Simulation summary

Crystal, Symmetry, Method, Result, measured
osbornite (TiN), -, LAK, magnetization M 0.00 μB/atom, -
CuSO4·5H2O, P-1, r²SCAN, E_f -1.11 eV atom⁻¹, formation enthalpy -2321 kJ/mol for CuSO4(H2O)5 (298.15 K)
antifluorite Na2S, -, GGA-PBE, lattice parameter a 6.567 angstrom, "a = 6.53 Å (fluorite, X-ray diffraction)"
spinel LiTi2O4, Fd-3m, LDA, magnetization M 0.00 μB/atom, -
delafossite CuFeO2, R-3m, GGA-PBE, Fe spin moment 3.59 Bohr magnetons, "ordered moment 4.4 μB (for Fe, by neutron diffraction)"
RuIn3, P4_2/mnm, GGA-PBE, calculated VBM–CBM gap 0.25 eV, -
C49 ZrSi2, -, SCAN, B0 131 GPa, -
Zr2Co, I4/mcm, r²SCANh, Zr spin moment 0.06 Bohr magnetons; Co spin moment 1.49 Bohr magnetons, -